Calculated properties

Within HSE, Li3MoS3F3 (R3) is found to have a calculated density of 2.910 g/cm^3, a mean distance to the closest neighbouring atom of 2.056 Å, a lattice parameter a of 5.568 Å, a length of lattice vector c of 17.21 Å and a S-site bond distance averaged over the first neighbor shell of 2.137 Å.
Within DD-r2SCANH, beta-cristobalite SiO2 (I-42d) (+4.5% shear strain between [110] and [001]) is found to have a computed lowest direct bandgap of 10.49 eV. As measured, unstrained SiO2 (P42/mnm) has an optical gap of 8.75 eV (single crystal, 290 K, optical absorption threshold).
Within r²SCAN, InAl2N3 (P3m1) (+2% [0001] uniaxial strain) (remark: without LO-TO splitting) is found to have a highest Γ-point phonon frequency of 780 cm^-1.
Within HSE, La6Te4SO (C2/m) (at 4 GPa) is found to have a computed bandgap energy of 0.00 eV.
stannite Cu2ZnGeTe4 (-3% [110] uniaxial strain) was studied in MACE-MPA-0 (machine-learned potential), where its energy difference ΔE with respect to the unstrained lattice equals 3.930 meV/atom and its σ (uniaxial, tension positive) equals -1.468 GPa.
WMoPt4 (P4/mmm) was studied in GGA-PBEsol (remark: without LO-TO splitting), where its highest Γ-point phonon frequency equals 237 cm^-1.
Within r²SCAN, TaTiMn4 (F-43m) (remark: doubtful) is found to have a lowest ω_opt(Γ) (< 0 if imaginary) of 160.0 cm^-1.
Within r²SCAN, Cd2HgZnS4 (R3m) (+3% uniaxial deformation along [1-100], cell otherwise fixed) (remark: without LO-TO splitting) is found to have a highest Γ-point phonon frequency of 311 cm^-1.
BaIrPdO6 (P312) was studied in MACE-MPA-0 (machine-learned potential), where its B0 equals 85 GPa.
CrPt2Ni2 (C2/m) was studied in r²SCAN (remark: not the ground state), where its average distance from the Cr site to its 12 nearest neighbors equals 2.654 Å.
LiLaCoAl2 (P4/mmm) was studied in GGA-PBEsol, where its lowest ω_opt(Γ) (< 0 if imaginary) equals 65.80 cm^-1.
Within r²SCAN, SrHOI (P63mc) (at a pressure of 1.5 GPa) is found to have a cell volume per atom of 21.9 Å³/atom.
Y2Sc2Si2N (I4/mmm) was studied in AM05 (remark: doubtful: it includes the strain energy of another functional's geometry), where its formation energy equals -1.15 eV/atom.
L10 TaIr (+1.5% [100] uniaxial strain) was studied in PET-OMAD-S (machine-learned potential), where its cell volume per atom equals 15.7 Å³/atom. In the lab, unstrained TaIr (Pmma) shows a volume of 15.47 Å³/atom (diffraction).
Within PBEsol+D3(BJ)-ATM, Al2Se5 (I4/m) (+0.5% biaxial strain parallel to (001)) is found to have an energy difference ΔE with respect to the unstrained lattice of 0.266 meV/atom and a half-trace of the in-plane stress tensor (compression negative) of 0.378 GPa.
Within HSE, TaNi6Sn (P4/mmm) (remark: without LO-TO splitting) is found to have a highest Γ-point phonon frequency of 260 cm^-1.
Within SevenNet-0 (machine-learned potential), Ag2ZnSnS4 (I-4) is found to have a formation energy of -0.39 eV/atom.
Within GGA-PBEsol, Sc2SeTe (R-3m) is found to have a cell volume per atom of 22.0 Å³/atom.
La2Lu2S4TeSe (C2) was studied in SG4 (remark: doubtful: the cell and its end members may not have kept one structure), where its ΔH_mix relative to Lu4S4TeSe (C2/m) and La4S4TeSe (C2/m) equals 25.48 meV/atom.
LaCu3Al2 (P6/mmm) was studied in r2SCAN+SOC, where its formation energy equals -0.33 eV/atom.
Cs2LiAuF6 (I4/mmm) (shear strain of +2.25% between the [110] and [001] directions) was studied in GGA-PBEsol (remark: without LO-TO splitting), where its highest Γ-point phonon frequency equals 583 cm^-1.
Within r²SCAN, Ga4Al2BAs7 (R3m) (remark: doubtful: the gap is so narrow that the bands may be inverted) is found to have a harmonic average of the effective mass of holes over crystal directions of 0.145 mₑ.
Within r2SCAN+D3(BJ), CH4 (I-43m) (at a pressure of 1 GPa) (remark: without LO-TO splitting) is found to have a highest Γ-point phonon frequency of 3168 cm^-1.
Y3PtAl3Si2 (P-62m) was studied in SevenNet-0 (machine-learned potential), where its formation energy equals -0.87 eV/atom.